[r2SCAN+rVV10] C16 Zr2Ni (space group I4/mcm): volume = 18.1 A^3/atom [experiment: volume 18.32 Å³/atom (diffraction)]
[vdW-DF3-opt2] orthorhombic CaZn2 (space group Imma): volume = 20.5 A^3/atom